Q: What does PBE give for a 2D sheet of HfZrS4 (+3% biaxial strain in its plane)?
A: The ionisation energy is 6.6 eV.

Q: What does PBEsol+D3(BJ) give for Al4PSb2As in Pm?
A: The formation energy from the elements is -0.2 eV atom⁻¹.

Q: What does MACE-MPA-0 (machine-learned potential) give for Mg4HfTiO8 in C2/m?
A: The formation energy from the elements is -3.1 eV atom⁻¹.

Task: estimate the PBEsol result for R8 Si in R-3.
Answer: K_0 86 GPa
As measured, Si (R-3) has a bulk modulus of 108 GPa (Si-XII (r8), pressure derivative fixed at 5, compression).

Q: What does LDA give for FeMnB in Fmmm (remark: doubtful: it includes the strain energy of another functional's geometry)?
A: The formation energy from the elements is -0.4 eV atom⁻¹.

Task: estimate the SevenNet-l3i5 (machine-learned potential) result for Cu4InGa3O8 in P-3m1 (remark: without LO-TO splitting).
Answer: top zone-centre optical mode 700 cm-1

Q: What does PBEsol give for Hf4ZrN5 in R-3m (at 10 GPa)?
A: The DOS near E_F (about ±0.2 eV) is 0.315 states/eV per atom.

Task: estimate the PBEsol result for Ca3NF3 in Pm-3m.
Answer: computed E_g^dir 2.167 eV

Q: What does PET-OMat-S (machine-learned potential) give for Mn6FePd in Pm-3 (remark: not the ground state)?
A: The lowest zone-center optical phonon frequency (negative if imaginary) is 122.9 cm-1.

Q: What does PBE give for gamma-MgH2 in Pbcn (+1% biaxial strain in the (001) plane)?
A: The static dielectric constant is 11.

Task: estimate the MACE-MPA-0 (machine-learned potential) result for YSc2InN4 in I-4m2 (-2% uniaxial strain along [001]).
Answer: average volume per atom 13 Å3/atom

Task: estimate the r²SCAN result for Tl2Pb2CrO6 in I4/mmm.
Answer: net magnetization 0.2 μB per atom

Q: What does PBEsol give for Ti5Ge3 in P6_3/mcm (-3% uniaxial strain along [0001])?
A: The average volume per atom is 15 Å3/atom.
Experiment gives unstrained Ti5Ge3 (P63/mcm) a volume of 16.06 Å³/atom (diffraction).

Q: What does rev-vdW-DF2 give for Re2N3F3 in C2?
A: The formation energy from the elements is -1.0 eV atom⁻¹.

Task: estimate the SCAN result for H2HgSiO4 in Pmc2_1 (remark: doubtful: it includes the strain energy of another functional's geometry).
Answer: formation energy from the elements -1.4 eV atom⁻¹

Task: estimate the PBE result for NiPd in R-3m.
Answer: average volume per atom 13 Å3/atom

Q: What does PET-OMat-S (machine-learned potential) give for Hf3ZrN4 in C2/m?
A: The average volume per atom is 12 Å3/atom.

Task: estimate the PET-OMat-S (machine-learned potential) result for MnRuCo2Sn2 in P-3m1 (remark: without LO-TO splitting).
Answer: top zone-centre optical mode 221 cm-1

Task: estimate the PBEsol result for η-Fe5Si3 (-2.4% biaxial strain in the (0001) plane).
Answer: out-of-plane strain ε_⊥ for the (0001) orientation 1.563 %

Q: What does PBEsol give for HfSn2SiO8 in Cmmm (+1.5% biaxial strain in the (001) plane)?
A: The average electron effective mass is 0.29 mₑ.

Q: What does PBE give for PbCdSeTe in Pmm2?
A: The average electron effective mass is 0.28 mₑ.

Task: estimate the optB88-vdW result for Rb2AgSbCl6 in Fm-3m.
Answer: computed E_g^dir 2.408 eV

Q: What does MACE-MPA-0 (machine-learned potential) give for Ti7IrSi8 in Pm?
A: The average volume per atom is 15 Å3/atom.

Task: estimate the HSE06 result for SrHfO3 in R3m (on the lattice of SrTiO3).
Answer: computed E_g^dir 5.947 eV
In experiments on SrHfO3 (Pnma), the band gap is 6.1 eV (film, spectroscopic ellipsometry).